First-principles data

MnSeTe (P3m1) by MS2 => net spin moment 1.0 μ_B/atom
GaAl4P2As3 (I-4m2), +0.75% uniaxial strain along [110] by HISS => calculated Eg 2.4 eV
Al7P2As2Sb3 (I-4m2) by AM05 (remark: doubtful: it includes the strain energy of another functional's geometry) => formation enthalpy -0.2 eV atom⁻¹
K3ScCl6 (R-3) by HSE12 (remark: doubtful) => me* 4.72 m0
CdZn3S3Se (P3m1) by optB88-vdW+U => hole eff. mass (directional harmonic avg.) 0.394 m0
CsRb2P (Fm-3m), on the lattice of CsRb2As by PBEsol+D3(BJ) (remark: without LO-TO splitting) => highest optical phonon frequency at Γ 114 cm-1
RhZn2Al (I-4m2) by PBEsol => orientationally averaged ρλ figure of merit 12.77 10⁻¹⁶ Ω m², ρλ perpendicular to the c-axis 11.22 10⁻¹⁶ Ω m², c-axis resistivity–mean free path product 17.66 10⁻¹⁶ Ω m², isotropic Poisson ratio (VRH) 0.310
InAlPSb (P21/m) by PET-OMat-S (machine-learned potential) => formation enthalpy -0.1 eV atom⁻¹
GaBiIn2S6 (Cm) by HISS+SOC => calculated Eg 2.2 eV
Ag4LiI5 (R-3m) by MACE-MPA-0 (machine-learned potential) => mean atomic volume 29 Å³ per atom
CZTS (I-4), +2% uniaxial strain along [001] by r2SCAN (remark: without LO-TO splitting) => highest optical phonon frequency at Γ 343 cm-1 [experiment: unstrained Cu2ZnSnS4 (I-4): highest zone-centre phonon = 352 cm⁻¹ (single crystal, polarised Raman scattering)]
YBS3 (C2/m), +2.25% biaxial strain in the (001) plane by r2SCAN => calculated Eg 1.6 eV
AgAlSTe (I212121) by LDA (remark: doubtful: it includes the strain energy of another functional's geometry) => formation enthalpy -0.5 eV atom⁻¹
MgCd2SeSTe (Cm) by r2SCAN => frequency of the lowest Γ-point optical mode (negative values denote imaginary frequencies) 46.56 cm-1
BaCa (P-3m1) by LDA => mean atomic volume 45 Å³ per atom
A15 Zr3Au by r2SCAN => mean atomic volume 21 Å³ per atom [experiment: volume = 20.64 Å³/atom (diffraction)]
zinc-blende magnesium telluride by rSCAN => mean atomic volume 34 Å³ per atom [experiment: MgTe (P63mc): volume = 33.00 Å³/atom (diffraction)]
LaPdP (F-43m) by AM05 => me* 0.43 m0
indium monosulfide (Pnnm), +1% biaxial strain in the (100) plane, other dimensions held by r2SCAN => frequency of the lowest Γ-point optical mode (negative values denote imaginary frequencies) 42.79 cm-1, orientationally averaged electronic relative permittivity εr,∞ 7.772, static refractive index n(0) averaged over directions 2.788
LaTiN2 (R-3m) by HSE06 => frequency of the lowest Γ-point optical mode (negative values denote imaginary frequencies) 110.9 cm-1
Pd2Al3Sn (Pn-3m) by MS2 => density of states N(E) averaged over approximately EF ± 0.4 eV 0.347 states/eV per atom
H4SnNI3 (R3) by HSE06 => mean atomic volume 29 Å³ per atom
LaY3O6 (R3) by r2SCAN+D3(BJ)-ATM => calculated direct gap Eg,dir 5.055 eV
CdHgTe2 (Pmc21) by HSE06 => formation enthalpy -0.4 eV atom⁻¹
CsKSbF6 (P3m1) by HSE06 => C33 18.58 GPa, C44 7.35 GPa, isotropic Poisson ratio (VRH) 0.413, longitudinal wave velocity of the polycrystalline aggregate 2.370 km s⁻¹, transverse sound velocity vt of the polycrystalline aggregate 0.913 km s⁻¹, Debye characteristic temperature from elastic data 116.0 K
KCaSb (P4/nmm) by rVV10 => calculated Eg 1.5 eV
PtZn2Ga (P4/mmm) by HISS => density of states N(E) averaged over approximately EF ± 0.2 eV 0.175 states/eV per atom
KCdP (P63/mmc) by PBEsol => calculated Eg 0.3 eV
Ir2InAl (P4/mmm) by r2SCAN (remark: without LO-TO splitting) => highest optical phonon frequency at Γ 360 cm-1
BaAu2O2 (I41/amd) by PET-OMat-S (machine-learned potential) => GH 21.77 GPa, Young's modulus E in the Hill approximation 58.20 GPa, C11 78.72 GPa, C12 31.25 GPa, C13 53.48 GPa, C33 141.5 GPa
CoPtSi4 (P4/mmm), at 6 GPa by HSE06 => density of states N(E) averaged over approximately EF ± 0.2 eV 0.200 states/eV per atom
Ag7Al (Fm-3m) by PET-OMat-S (machine-learned potential) => GH 25.16 GPa, Young's modulus E in the Hill approximation 69.11 GPa, C11 108.3 GPa, C12 82.22 GPa, C44 39.04 GPa, isotropic Poisson ratio (VRH) 0.373